Computed values

compound, symmetry, functional, formation energy [eV atom⁻¹], lab value
ZnPdZr4, #65, DFT-PBE, -0.3, -
Zn4Sb2S7, #44, r²SCAN+rVV10, -0.6, -
LaBiSb, Cmcm, DFT-r2SCAN, -0.9, -
SbSeI, #62, HSE06+D3, -0.4, "formation enthalpy -77.31 kJ/mol (powder, 298 K, electromotive force)"